DFT results

1. zinc-blende BSb: MACE-MPA-0 (machine-learned potential) mean atomic volume 18.6 Å3/atom
2. O6Pb2TiZr (P4mm): CHGNet 0.3.0+D3(BJ) (machine-learned potential) mean atomic volume 13.9 Å3/atom
3. CaGeO3 perovskite (Pnma): LDA mean atomic volume 10.1 Å3/atom [expt.: volume 10.32 Å³/atom (diffraction)]
4. GeBi3SbTe7 (P3m1), +1.5% biaxial strain in the (0001) plane: rev-vdW-DF2 mean atomic volume 33.3 Å3/atom
5. O5Ta2 (Cmmm), -1% (100) biaxial strain: PET-OMAD-S (machine-learned potential) mean atomic volume 13.6 Å3/atom [expt.: unstrained O5Ta2 (Pmmm): volume 12.73 Å³/atom (diffraction)]
6. AlCd3InO6 (R3m): SevenNet-l3i5 (machine-learned potential) mean atomic volume 14.2 Å3/atom
7. GeN8Sn5 (I-4): PET-OMat-S (machine-learned potential) mean atomic volume 14.7 Å3/atom
8. AsNbPTa (Imm2), -1.2% (010) biaxial strain: GGA-PBEsol mean atomic volume 16.1 Å3/atom
9. Pb3TiZr2O9 (Cmmm): r2SCAN+rVV10 mean atomic volume 13.6 Å3/atom
10. HgSeTe2Zn2 (P3m1), P = 2 GPa: CHGNet 0.3.0 (machine-learned potential) (remark: doubtful: it relaxed to a cell whose proportions differ from the given one's by over 8%) mean atomic volume 28.0 Å3/atom
11. SiCO4 (P21), +2.4% biaxial strain in the (010) plane: LDA mean atomic volume 10.4 Å3/atom
12. CaMnAsBi (I4/mmm): PET-OMat-S (machine-learned potential) mean atomic volume 24.6 Å3/atom
13. HfSe8W (P422): MACE-MPA-0 (machine-learned potential) mean atomic volume 23.7 Å3/atom
14. O3ReSr (P6_3mc): GGA-PBEsol mean atomic volume 14.3 Å3/atom
15. GeO4Si (P-6m2): GGA-PBE mean atomic volume 19.2 Å3/atom
16. GaInPSb (Pmm2): GGA-PBE mean atomic volume 28.6 Å3/atom
17. cementite-type CNi3: PET-MAD-S 1.6 (machine-learned potential) mean atomic volume 9.1 Å3/atom
18. BeMn2S2Se (P3m1): GGA-PBE (remark: not the ground state) mean atomic volume 20.4 Å3/atom
19. SrNbSbS6 (P312), +3% uniaxial strain along [0001]: GGA-PBEsol mean atomic volume 25.2 Å3/atom
20. Na2S (Pnma): PET-OMAD-S (machine-learned potential) mean atomic volume 21.1 Å3/atom [expt.: Na2S (Fm-3m): volume 23.39 Å³/atom (diffraction)]
21. CdFeO2 (P4/mmm), P = 1.5 GPa: MACE-MPA-0 (machine-learned potential) mean atomic volume 12.5 Å3/atom
22. Ag2NiSn (Pm), +2.4% (001) biaxial strain: SevenNet-0 (machine-learned potential) mean atomic volume 17.8 Å3/atom
23. CoInNi (P6_3/mmc), P = 12 GPa: MACE-MPA-0 (machine-learned potential) mean atomic volume 13.1 Å3/atom
24. cubic perovskite CsHgF3 (Pm-3m), +2% biaxial strain in the (001) plane: PET-MAD-S 1.6 (machine-learned potential) mean atomic volume 19.7 Å3/atom [expt.: unstrained CsHgF3 (Pm-3m): volume 19.09 Å³/atom (diffraction)]
25. PrGdS3 (Cmcm): PBE+U mean atomic volume 24.8 Å3/atom
26. PdRuCo8 (P2/m), -1% biaxial strain in the (010) plane: MACE-MPA-0 (machine-learned potential) mean atomic volume 11.6 Å3/atom
27. O4SiTe (Cmmm), P = 20 GPa: PBE+D3(BJ) mean atomic volume 10.4 Å3/atom
28. O4SZn (F-43m), P = 6 GPa: SevenNet-l3i5 (machine-learned potential) mean atomic volume 18.8 Å3/atom [expt.: O4SZn (Pnma) at ambient pressure: volume 11.48 Å³/atom (diffraction)]
29. Zn2SnGeN4 (Pc), +1% uniaxial strain along [100]: PET-OMat-S (machine-learned potential) mean atomic volume 12.9 Å3/atom
30. Al4GaIn3O12 (R3): MACE-MPA-0 (machine-learned potential) mean atomic volume 10.3 Å3/atom
31. C2SiW (P6_3mc), -2.4% (10-10) biaxial strain: PET-MAD-S 1.6 (machine-learned potential) mean atomic volume 11.1 Å3/atom
32. ScIn2GaN4 (Cm), -0.5% biaxial strain in the (001) plane: GGA-PBEsol mean atomic volume 14.0 Å3/atom